SevenNet-l3i5 (machine-learned potential) gives InScZnO₄ [R3m, No. 160] (-2% uniaxial strain parallel to [112̄0]) a mean atomic volume of 13.0 Å3/atom. DFT-PBE predicts that Ga₂Al₂AsSb₃ [Pm, No. 6] (keeping the Ga₂Al₂PSb₃ lattice) has a calculated band gap Eg of 0.00 eV. DFT-PBEsol gives Na₂NiO₂ [Immm, No. 71] (+1% uniaxial strain parallel to [100]) a longest Ni–neighbour distance in the first coordination sphere of 1.880 Å and a mean ε_trans of -0.183 %. DFT-PBEsol gives rock-salt MgS [Fm-3m] (-1% uniaxial strain along [001]) (remark: without LO-TO splitting) a maximum zone-center phonon frequency (no LO-TO splitting) of 269 cm-1. In experiments on unstrained MgS (Fm-3m), the highest zone-centre phonon is 240 cm⁻¹ (infrared spectroscopy). DFT-PBE gives Sr₂PbTiO₆ [I4/m, No. 87] (remark: doubtful: it includes the strain energy of another functional's geometry) a total-energy difference E − E_P4mm of -28.73 meV/atom. DFT-PBE predicts that HfNiGe [F4̄3m, No. 216] (under biaxial strain of -2% in the (001) plane) has an energy relative to the unstrained structure of 12.17 meV/atom and a mean in-plane stress σ∥ (positive = tensile) of -5.836 GPa. DFT-PBE gives LaAgHf₂O₆ [P4/mmm, No. 123] (at a pressure of 8 GPa) a mean atomic volume of 13.2 Å3/atom. MACE-MPA-0 (machine-learned potential) gives W₃Ni [Pm3̄m, No. 221] a mean atomic volume of 14.6 Å3/atom.